Computed values

BiBaSbO$_6$ (space group P$\bar{3}$1c, trigonal) by r²SCAN → electron effective mass in the ab plane 0.48 m0, c-axis electron effective mass 0.86 m0
IrFe$_2$Cr (space group I$\bar{4}$m2, tetragonal) by r²SCAN → lightness (L*) 82, a* coordinate in CIELAB color space -1, CIELAB yellow-blue coordinate b* 0.00, chroma in the CIE L*a*b* colour space 1
BaRuAs$_2$O$_8$ (space group P$\bar{3}$, trigonal) by r²SCAN → net magnetization 0.14 T
BaSrHgSb2 (space group Cmc21) by r²SCAN+rVV10 → bulk modulus 35 GPa
NiCo(PO4)2 (space group P21/m) by r²SCAN+U shifted to the HSE06 gap → calculated onset–gap separation (E$_{onset}$ − E$_{gap}$) 0.02 eV, threshold energy for direct absorption of 10 per micrometer 1.72 eV, limiting efficiency of a 0.5-micrometre-thick solar cell based on the direct absorption spectrum 29.6 %
Mg5Si3 (space group I4/mcm) by r²SCAN → unscreened plasma energy of the conduction electrons 3.35 eV, lowest of the three principal unscreened plasma energies 2.43 eV, lowest plasmon frequency 14.45 eV, total solar absorptance of an opaque surface 44 %, T$_{lum}$ (film thickness 10 nm) 15 %, width of the photon-energy range with hyperbolic dispersion 0.00 eV
Al$_4$Y$_3$Si$_6$ (space group P$\bar{3}$m1, trigonal) by r²SCAN (remark: metallic, and in good metals electrons carry most of the heat) → bulk/shear modulus ratio 1.91, v$_l$ 6.41 km s⁻¹, speed of sound (transverse waves) 3.56 km s⁻¹, Debye sound velocity v$_D$ 3.96 km s⁻¹, Debye temperature T$_D$ 436 K, minimum lattice thermal conductivity κ$_{min}$ 1.0 W/m·K
VULiO$_6$ (space group P$\bar{1}$, triclinic) by r²SCAN → E_above_hull 0.0 meV per atom, cohesive energy (E$_{coh}$) 6.06 eV atom⁻¹, ρ 4.51 g/cm³, ΔH$_f$ (incl. SOC) -2.884 eV atom⁻¹
IrFeMgO$_6$ (space group P$\bar{3}$1c, trigonal) by r²SCAN+U → plasma energy 1.47 eV, RMS Fermi velocity 1.73 ×10⁵ m/s, ρ·λ 42.2 ×10⁻¹⁶ Ω m², minimum plasma frequency 1.45 eV, largest principal value of ω$_p$ 1.51 eV, resistivity × MFP along the best axis 38.3 ×10⁻¹⁶ Ω m²
Rh$_3$W$_2$B$_5$ (space group Imm2, orthorhombic) by r²SCAN → ε$_2$^inter(0.5 eV) 70, ε$_2$^inter(0.75 eV) 42, ε$_2$^inter(1 eV) 39, ε$_2$^inter(1.25 eV) 38, ε$_2$^inter(1.5 eV) 31, ε$_2$^inter(2 eV) 26
C$_{16}$H$_{24}$Cl$_2$N$_2$O$_4$ (space group P$\bar{1}$, triclinic) by HSE → calculated band gap 2.61 eV
Hg$_4$SiS$_6$ (space group Cc, monoclinic) by r²SCAN → mean atomic volume 23.9 A^3/atom [observed: volume 22.96 Å³/atom (diffraction)]